Computed values

Crystal	Symmetry	System	Method	Remark	Result	measured
ScGa2Y3N6	C2/m	-	DFT (LDA)	-	calculated smallest direct gap 1.185 eV	-
LiFeS2O8	C2/m	at 4 GPa	PBEsol0	-	calculated band gap 3.70 eV	-
CaMn2P2	P-3m1	in the ferromagnetic phase	AM05	doubtful: it includes the strain energy of another functional's geometry	formation energy -0.69 eV per atom	-
Ga2AlNAs2	I-4m2	-	DFT-PBEsol	-	bulk modulus 91 GPa	-
MnFeTe2	-	2D sheet, uniaxially strained in-plane by -1%, normal to a shortest lattice vector	PW91	-	density of states within about 0.2 eV of the Fermi level 0.610 states/eV per atom; spin polarisation near the Fermi level 53.72 %; largest spin moment on one atom 2.075 μB	-
MoAg6	Fm-3m	on the lattice of MoHg6	vdW-DF	-	magnetic moment 0.60 μB per atom	-
Ag2GaAlO4	C2/m	in the Na2GaAlO4 lattice	rSCAN	-	calculated band gap 0.93 eV	-
defect chalcopyrite mercury gallium selenide	-	+0.75% axial strain in the [001] direction	MS2	-	hole mass (harmonic mean over directions) 0.272 m_e	-
diamond-structure metallic lead	Fd-3m	-	DFT-PBEsol	-	volume 41.1 Å³ per atom	Pb (Fm-3m): volume 30.32 Å³/atom (diffraction)
Zn4GeSiO8	I-4	+1% uniaxial strain along [110]	rigid-ion Morse (force field)	-	volume 11.7 Å³ per atom	-
SnNF	F-43m	-	DFT-HSE06	-	calculated smallest direct gap 1.305 eV	-
Ti2W2AlC3	P3m1	+0.5% biaxial strain in the (0001) plane	PET-OMat-S (machine-learned potential)	-	volume 12.1 Å³ per atom	-
GaScInN3	Imm2	-	PET-OMAD-S (machine-learned potential)	-	volume 11.1 Å³ per atom	-
CdZn2S2Te	P3m1	-	PW91	doubtful: it includes the strain energy of another functional's geometry	formation energy -0.56 eV per atom	-
LaMnZn2	P4/mmm	-2.25% biaxial strain parallel to (001)	SevenNet-l3i5 (machine-learned potential)	-	energy relative to the unstrained cell 2.958 meV/atom; mean in-plane stress, positive in tension -1.086 GPa	-
NaThCuS3	Cmcm	-	SevenNet-0 (machine-learned potential)	-	shear modulus (Hill average) 13.46 GPa; Young's modulus (Hill average) 35.76 GPa; Poisson's ratio (Hill average) 0.328; longitudinal speed of sound in a polycrystal 3.245 km/s; transverse speed of sound in a polycrystal 1.640 km/s; elastic Debye temperature 192.7 K	-
V3B4	Immm	(010) in-plane biaxial strain of +2%, no out-of-plane cell relaxation	DFT-r2SCAN	-	density of states within about 0.2 eV of the Fermi level 0.399 states/eV per atom; energy relative to the unstrained cell 15.35 meV/atom; mean in-plane stress, positive in tension 14.06 GPa	-
CoNiGeS4	Cm	-	MACE-MPA-0 (machine-learned potential)	-	volume 17.3 Å³ per atom	-
MnCoPt4Al2	R-3m	at 5 GPa	DFT-PBEsol	-	density of states within about 0.2 eV of the Fermi level 0.878 states/eV per atom; spin polarisation near the Fermi level -52.65 %; largest spin moment on one atom 3.640 μB	-
Ge2CO6	C2	shear strain of +1.5% between the [010] and [100] directions	DFT-PBEsol	-	hole mass (harmonic mean over directions) 3.599 m_e; energy relative to the unstrained cell 0.264 meV/atom; shear stress 0.510 GPa	-
HfZrS4	P4/nbm	-	DFT-PBEsol	doubtful	hole mass (harmonic mean over directions) 0.282 m_e	-
MgZn5O6	P3m1	-3% axial strain in the [1-100] direction	DFT-PBEsol	-	calculated band gap 0.87 eV	-
GaBP2	P3m1	-1% axial strain in the [0001] direction	DFT-PBE	-	volume 15.9 Å³ per atom	-
cubic ReO3	Pm-3m	-	PET-OMat-S (machine-learned potential)	-	volume 13.6 Å³ per atom	volume 13.02 Å³/atom (diffraction)